## rhombohedral CuZr₂N in R3m
PBEsol results
lowest optical phonon at the zone centre (negative if imaginary): 123.2 cm⁻¹

## tetragonal Sc₂Sn in I4/mmm
LDA results
formation energy: -0.47 eV/atom

## fcc Ir in Fm-3m, -1.6% biaxial strain in the (111) plane
r2SCAN results
resistivity from phonons at 300 K (in the basal plane): 4.266 μΩ cm
resistivity from phonons at 300 K (along c): 4.252 μΩ cm
electron-phonon coupling constant λ: 0.410
electrons' mean free path at 300 K: 9.279 nm
experiment: unstrained Ir (Fm-3m): resistivity 5.3 μΩ cm (298 K, near room temperature), resistivity 5.3 μΩ cm (293 K), electron–phonon coupling constant 0.34 (by McMillan's formula, inverted McMillan formula from Tc and the Debye temperature)

## trigonal SnGeSiO₆ in P312
PBEsol results
elastic constant C33: 338.4 GPa
elastic constant C44: 135.6 GPa
Poisson's ratio (Hill average): 0.259
longitudinal speed of sound in a polycrystal: 8.195 km/s
transverse speed of sound in a polycrystal: 4.675 km/s
elastic Debye temperature: 726.0 K

## monoclinic RbHS in P2₁/m, +1.5% biaxial strain in the (010) plane, other dimensions held
r²SCAN+D3(BJ)-ATM results
energy relative to the unstrained cell: 1.140 meV/atom
mean in-plane stress, positive in tension: 0.448 GPa

## monoclinic Cs₂I₂S₅O in Cm
PBEsol results
longitudinal speed of sound in a polycrystal: 2.473 km/s
transverse speed of sound in a polycrystal: 1.393 km/s
elastic Debye temperature: 150.8 K

## LaPdIn2Si in Imm2
MACE-MPA-0 (machine-learned potential) results
remark: without LO-TO splitting
highest zone-center phonon frequency: 289 cm-1

## trigonal Fr₂ZnCdI₆ in P-3m1
PET-MAD-S 1.6 (machine-learned potential) results
volume: 41.6 Å³/atom